| compound | symmetry | system | method | atomic volume [Å³/atom] | observed |
|---|---|---|---|---|---|
| Tc3C | R-3m | - | DFT-r2SCAN | 12.1 | - |
| Sr3Pt2Bi2I | P63/mmc | - | r2SCAN+rVV10 | 31.2 | - |
| Zr₂S₃Cl | #156 | - | rev-vdW-DF2 | 22.2 | - |
| IrSbS | #29 | treated as non-magnetic | DFT-r2SCAN | 18.7 | IrSbS (Pca21): volume = 18.23 Å³/atom (diffraction) |
| CaHgTl | #187 | - | DFT-PBEsol | 25.8 | - |
| Bi₂Se₃ | #12 | - | r2SCAN+rVV10 | 30.4 | Bi2Se3 (R-3m): volume = 28.38 Å³/atom (diffraction) |
| WS2 | Pnnm | - | r2SCAN+rVV10 | 16.9 | WS2 (R3m): volume = 17.74 Å³/atom (diffraction) |
| Cd5(BO3)3Br | Cm | - | DFT (LDA) | 12.2 | - |
| K2LiAlH3F3 | R-3m | - | r2SCAN+rVV10 | 12.0 | - |
| Sr₂GaSn | #38 | - | r2SCAN+rVV10 | 32.5 | - |
| Ca2MnZnSb2F2 | P-4m2 | - | DFT-r2SCAN | 19.9 | - |
| KNa2VO4 | I-42m | - | DFT-r2SCAN | 14.9 | - |
| ErSc₃O₆ | #73 | - | DFT-PBEsol | 12.3 | - |
| Sb₄Te₂S | #166 | - | rev-vdW-DF2 | 30.2 | - |
| PbI₂ | #12 | - | r2SCAN+rVV10 | 39.6 | PbI2 (R-3m): volume = 41.84 Å³/atom (diffraction) |
| CaAgZn | #62 | - | DFT-r2SCAN | 21.8 | - |
| TmPtOS₂Cl | #164 | - | vdW-DF-cx | 18.5 | - |
| KAgMg₂F₆ | #123 | - | DFT-r2SCAN | 12.3 | - |
| Ca₂(CN₂)I₂ | #12 | - | rev-vdW-DF2 | 25.3 | - |
| Ba₂CdTeO₆ | #225 | - | DFT-r2SCAN | 14.7 | - |
| SmPtSn | Pnma | - | DFT-r2SCAN | 22.6 | - |
| chalcopyrite CuGaS₂ | #122 | - | DFT-r2SCAN | 18.6 | volume = 18.75 Å³/atom (diffraction) |
| CsPS₂F₂ | #38 | - | r2SCAN+rVV10 | 25.6 | - |
| LiBaBiTe | #139 | - | r2SCAN+rVV10 | 31.7 | - |
| SrI₂ | #60 | - | r2SCAN+rVV10 | 46.2 | SrI2 (Pbca): volume = 41.18 Å³/atom (diffraction) |
| BaMo₃As₃ | #176 | - | r2SCAN+rVV10 | 22.5 | - |
| NaIr₃O₉ | #164 | - | DFT-r2SCAN | 12.5 | - |
| AcGa₂ | #191 | - | DFT-r2SCAN | 26.1 | - |
| Ga₉As₇S₂Cl₂ | #36 | - | vdW-DF3-opt2 | 24.0 | - |
| Li₂BaGeO₄ | #185 | - | DFT-r2SCAN | 13.4 | - |
| LaPd5 | Cmmm | - | DFT-r2SCAN | 17.4 | LaPd5 (P6/mmm): volume = 17.97 Å³/atom (diffraction) |
| Tb₃Te₄Br | #62 | - | DFT-r2SCAN | 31.9 | - |